crystal; space group; method; result; observed
BaYCuSeS2; Cmcm; r2SCAN meta-GGA; "electron m* (∥ a) 0.37 m0; c-axis electron effective mass 1.0 m0; effective mass of electrons along the crystallographic b axis 1.1 m0"; -
Yb2PdGe6; Cmce; r2SCAN meta-GGA; "partial DOS of Yb 5d states at E_F per eV and Yb atom 0.27; partial DOS of Yb 4f states at E_F per eV and Yb atom 1.67; partial DOS of Pd 4d states at E_F per eV and Pd atom 0.16; partial DOS of Ge 4s states at E_F per eV and Ge atom 0.017; partial DOS of Ge 4p states at E_F per eV and Ge atom 0.22"; -
NH4HPO3F; P-1; r2SCAN+rVV10; "electron occupation of the 2p subshell per oxygen atom 5.0; occupied O 2p band center relative to the valence band maximum -2.26 eV; electron occupation of the 2p subshell per fluorine atom 5.5; occupied F 2p band center relative to the valence band maximum -4.76 eV"; -
Pu2O5; C2/c; r2SCAN meta-GGA; μ_0M_s 0.62 T; -
Ba2Sr3Mg3; Immm; r2SCAN meta-GGA; "modulus of elasticity in shear 10.3 GPa; Young modulus 25.0 GPa; Poisson's ratio 0.21; density 2.93 g/cc; inverse volume compressibility 14.5 GPa; elastic anisotropy index Aᵁ 0.75"; -
Ti4Ga5Sn; P4/m; r2SCAN meta-GGA; "average Bader volume of Ti 11.9 Å³; average Bader volume of Ga 18.1 Å³; average Bader volume of Sn 24.0 Å³"; -
Li3MnCr2Se6; C2/m; r2SCAN meta-GGA; "Mn magnetic moment 4.00 Bohr magnetons; Cr magnetic moment 2.96 Bohr magnetons"; -
LaCe2CuN4; Cmcm; r2SCAN meta-GGA; "electron occupation of the 5d subshell per lanthanum atom 1.4; occupied La 5d band center relative to the valence band maximum -2.09 eV; electron occupation of the 4f subshell per lanthanum atom 0.2; occupied La 4f band center relative to the valence band maximum -1.34 eV; electron occupation of the 5d subshell per cerium atom 1.8; occupied Ce 5d band center relative to the valence band maximum -2.34 eV"; -
Cs2CrCl4F2; C2/m; r2SCAN+U+rVV10; magnetic moment per atom 0.22 μB per atom; -
SrPdO3; Cmcm; r2SCAN meta-GGA; "modulus of elasticity in shear 77.2 GPa; Young modulus 198 GPa; Poisson's ratio 0.28; density 6.56 g/cc; inverse volume compressibility 151 GPa; elastic anisotropy index Aᵁ 0.45"; -
KPbMnCl6; C2/c; r2SCAN+U+rVV10 shifted to the HSE06 gap; "RI at 589 nm (vibration direction 11° from a) 1.70; n (λ = 589 nm, E at 14° to c) 1.77; refractive index for 589 nm light polarised parallel to the b-axis 1.83"; -
SrMg3GeN4; Cm; r2SCAN meta-GGA; energy separation between the two highest valence bands 0.21 eV; -
V12Si3As; Pmmm; r2SCAN meta-GGA; "electron occupation of the 4p subshell per arsenic atom 3.8; occupied As 4p band centre relative to E_F -4.81 eV"; -
Bi2MnTiO6; R3; r2SCAN+U; "electron occupation of the 6s subshell per bismuth atom 1.8; occupied Bi 6s band center relative to the valence band maximum -9.14 eV; electron occupation of the 6p subshell per bismuth atom 1.3; occupied Bi 6p band center relative to the valence band maximum -4.60 eV; electron occupation of the 3d subshell per manganese atom 5.2; occupied Mn 3d band center relative to the valence band maximum -2.36 eV"; -
CsScSnCl6; P312; r2SCAN+rVV10; average volume per atom 34.9 Å³ per atom; -
apatite-type Sr5V3O12Cl; -; r2SCAN meta-GGA; average volume per atom 15.7 Å³ per atom; volume = 15.70 Å³/atom (diffraction)